rhombohedral GeSe (space group R3m), (11-20) surface, 11.7 Å film
functional: HSE06@PBE
calculated lowest direct band-gap energy E_dir: 1.066 eV
experiment: bulk GeSe (orthorhombic layered, Pnma): smallest direct gap 1.21 eV (300 K, photoreflectance)

Lu₂Se₃ (space group #71), (010) surface plane, slab thickness = 11.0 Å
functional: PBE0@PBE
calculated lowest direct band-gap energy E_dir: 3.192 eV

GeSi₅ (space group #44)
functional: LDA
calculated lowest direct band-gap energy E_dir: 0.935 eV

HfSSe (space group #156)
functional: HSE06
calculated lowest direct band-gap energy E_dir: 2.381 eV

BAs (space group #194), free-standing 2D crystal, 2 layers thick
functional: HSE06
calculated lowest direct band-gap energy E_dir: 0.661 eV
experiment: bulk BAs (zinc blende, F-43m): smallest direct gap 4.12 eV (300 K, spectroscopic ellipsometry)

wurtzite CdS (space group #186), (101̄0) surface plane, slab thickness = 7.3 Å
functional: PBE
calculated lowest direct band-gap energy E_dir: 1.602 eV
experiment: bulk CdS (P63mc): band gap 2.42 eV (bulk)

GaAl4P3As2 (space group Imm2), (100) surface, 5.9 Å film
functional: PBE0@PBE
calculated lowest direct band-gap energy E_dir: 1.862 eV

cubic BaCl2 (space group Fm-3m), (111) surface, 8.4 Å film
functional: LDA
calculated lowest direct band-gap energy E_dir: 5.448 eV

strontiofluorite (SrF₂), (111) surface plane, slab thickness = 13.2 Å
functional: HSE06@PBE
calculated lowest direct band-gap energy E_dir: 8.488 eV

InGaSSe (space group #160), free-standing 2D crystal, 3 layers thick
functional: PBE0@PBE
calculated lowest direct band-gap energy E_dir: 2.193 eV

wurtzite MgTe (space group #186), (112̄0) surface plane, slab thickness = 16.0 Å
functional: HSE06@PBE
calculated lowest direct band-gap energy E_dir: 3.392 eV
experiment: bulk MgTe (β, wurtzite, P63mc): band gap 3.49 eV (direct)

niningerite (MgS), (001) surface plane, slab thickness = 10.4 Å
functional: HSE06@PBE
calculated lowest direct band-gap energy E_dir: 4.264 eV